Calculated properties

compound, space group, system, method, remark, result, observed
Li2CaSn2Te4, R-3m, -, r²SCAN, -, ρ 4.97 g/cc; energy above the lowest-energy combination of other phases 50 meV/atom; cohesive energy (E_coh) 3.21 eV atom⁻¹, -
Hg3(BF4)2F4, R-3, start: r²SCAN, G0W0@r²SCAN, -, "minimum direct gap from r²SCAN-based G₀W₀ 5.45 eV; Eg,dir − Eg (G0W0 on r2SCAN) 0.41 eV", -
Be6TeS5, P3m1, -, r²SCAN, -, average volume per atom 15.8 Å³ per atom, -
delafossite silver aluminium oxide, R-3m, -, HSE06, -, "theoretical smallest direct band-gap energy Eg,dir 4.15 eV; theoretical E_gap with SO coupling 2.79 eV", "band gap = 3.2 eV (3-layer polytype, powder, diffuse reflectance)"
Pd2GeP, Pmc2_1, -, r²SCAN, -, shear modulus G 29 GPa; modulus of elasticity in tension 81 GPa, -
BaThO3, Pnma, "element: O, temperature: 1200, vacancies: 2", "PET-MAD, by classical dynamics", an upper limit, log₁₀ of the oxygen self-diffusion coefficient (or its upper limit) from molecular dynamics with a universal machine-learning potential at 1200 K with 2% of O sites vacant -6.69 cm²/s; log σ_ion (or upper bound) for O from uMLIP MD at T = 1200 K and 2% O-site vacancy concentration -1.41 S/cm, -
Li4Ba2CaSi2N6, C2/m, -, r²SCAN, -, average volume per atom 12.9 Å³ per atom, -
Sc2NCl2, R-3m, -, r²SCAN+rVV10, -, layer exfoliation energy 16.7 meV Å⁻², -
Mg6VO8, I4/mmm, -, r²SCAN+U, -, ρ 3.64 g/cc; energy above the lowest-energy combination of other phases 25 meV/atom, -
Co3SeS5, P2_1, -, r²SCAN, -, compression modulus 112 GPa, -
Tl2Cd23Be5S30, P1, (001) surface, r²SCAN, -, specific surface energy 0.55 J m⁻², -
Zr5N6, P-3m1, (0001) surface, r²SCAN, "on (0001), O next to Zr, H to N and Zr", energy barrier for H2O dissociation from the molecularly adsorbed state (r²SCAN) 0.47 eV; DFT-r2SCAN transition-state energy for bond cleavage in H2O -0.02 eV, -
Cs2SiTe3, C2/m, -, r²SCAN+rVV10, -, average volume per atom 45.5 Å³ per atom, -
Mn3Fe8Si5, Pm-3m, -, r²SCAN, -, shear modulus G 150 GPa; modulus of elasticity in tension 372 GPa, -
W24N47Br, P1, -, r²SCAN, -, ρ 5.87 g/cc; energy above the lowest-energy combination of other phases 197 meV/atom; cohesive energy (E_coh) 6.08 eV atom⁻¹, -
Th2N2Te, P42/nmc, -, HSE06, -, valence band complexity factor Nv*K* from HSE06 11.3; HSE06 hole effective mass along the lightest direction 0.64 m_0; mh* in the heaviest direction (HSE06) 4.19 m_0; minimum vertical separation between the two highest valence bands near the VBM (HSE06) 0.00 eV; assured HSE06 complexity factor for holes 3.8; assured hole density-of-states effective mass (HSE06) 2.23 m_0, -
Be3AsN, Pm-3m, -, r²SCAN, -, average volume per atom 9.3 Å³ per atom, -
Zn(OH)2, P-3m1, -, "a hybrid's calculation of manganese's light (HSE06 ΔSCF on r²SCAN+U's structure, scaled to measurement)", -, Mn²⁺ emission energy 1.57 eV, -
LuScPd, I4_1/amd, -, BEEF-vdW, -, formation energy per atom -0.63 eV atom⁻¹, -
HgSnSe, Cmme, -, r²SCAN+rVV10, -, compression modulus 33 GPa, -
BeGe20Si10N40, Pm, -, r²SCAN, -, energy above the lowest-energy combination of other phases 40 meV/atom, -
iron orthotantalate, C2/m, -, r²SCAN+U, -, shear modulus G 65 GPa; modulus of elasticity in tension 175 GPa, -
AgCuI2, I-42d, -, HSE06+D3, -, theoretical VBM–CBM gap 2.46 eV, -
BaAg2GeS4, I222, -, r²SCAN, -, "theoretical smallest direct band-gap energy Eg,dir 1.16 eV", -